formula; method; volume [Å³/atom]; measured
triclinic bismuth tantalate; r²SCAN; 13.6; BiTaO4 (Pnna): volume 13.72 Å³/atom (diffraction)